Computed values

[MACE-MPA-0 (machine-learned potential)] orthorhombic CdLa2O2PSbZn [No. 24]: enthalpy of formation = -1.84 eV atom⁻¹
[DFT-PBEsol] La2Rh4Ga3Al [C222], Hg substituting for Ga (5-fold site), 1 in 9: density of electronic states g(E) within roughly 0.4 eV on either side of the Fermi level = 0.546 states/eV per atom
[DFT-HSE06] Ni2GeO4 [I41/amd], Fe substituting for Ni, 1 in 8: theoretical HOMO-LUMO energy gap ΔEHL = 1.938 eV, total spin moment per cell = 18 Bohr magnetons, largest single-site spin moment (m_max) = 3.658 Bohr magnetons
[PET-OMat-S (machine-learned potential)] tetragonal Fe4Ni3Pd2Pt [No. 99]: enthalpy of formation = -0.05 eV atom⁻¹
[DFT-r2SCAN] cubic SnTa3 [No. 223]: atomic volume = 18.5 Å3/atom [measured: volume = 18.36 Å³/atom (diffraction)]
[DFT-r2SCAN] cubic Cu4RhTa [No. 216], point defect Pd_Cu, 6.25% Pd-doped: cell parameter a = 6.741 Å, mean dopant–neighbour distance over the 6 closest atoms = 2.438 Å, ΔV/V (per-atom volumes) = 1.524 %
[DFT-HSE06] hexagonal AsFe3 [No. 194], (10-10) face, t_film = 13.0 Å: magnetic moment per atom = 2.12 μ_B/atom
[DFT-HSE06] trigonal SeTeZn2 [No. 156], neutral point defect Te_Se, calculated in a cell of 36 atoms: theoretical largest gap near EF = 1.539 eV, theoretical HOMO-LUMO energy gap ΔEHL = 1.539 eV [measured: undoped ZnSe0.5Te0.5 (alloy, F-43m): band gap = 2.12 eV]
[optB88-vdW] Al2Ni, (100) slab, ~8 Å thick ({100} of the parent tetragonal lattice), outermost Al replaced by In: electron work function = 4.30 eV
[DFT (LDA)] BaOs4Sb12 skutterudite, neutral point defect V_Os, 34-atom cell, chemical potentials of the pure elements (remark: doubtful: it includes the strain energy of another functional's geometry): E_f = 1.07 eV
[mBJ] rock-salt HK, neutral point defect K_i, calculated in a cell of 32 atoms: total spin moment per cell = 1 Bohr magnetons, largest single-site spin moment (m_max) = 0.028 Bohr magnetons
[r²SCAN+SOC] tetragonal In3MgRh4 [No. 139]: density of electronic states g(E) within roughly 0.4 eV on either side of the Fermi level = 0.237 states/eV per atom